When a (010) slab of IrCeSr2O6 (No. 14) (5.8-Å-thick slab) is calculated with HISS, the calculated bandgap energy is 2.45 eV. Measurements on bulk IrCeSr2O6 (P21/c) find a band gap of 0.3 eV (activation fit to high-temperature resistivity).